Simulation summary

TlGaTeS (space group R3m) was studied in PBEsol+D3(BJ)-ATM, where its theoretical bandgap equals 0.00 eV.
A (001) slab of orthorhombic SrZnO2 (space group Pnma, orthorhombic) (5.6 Å film) was studied in DFT-PBEsol, where its theoretical bandgap equals 2.30 eV. Experiment gives SrZnO2 (Pnma) a band gap of 3.95 eV (nanostructure, optical absorption edge).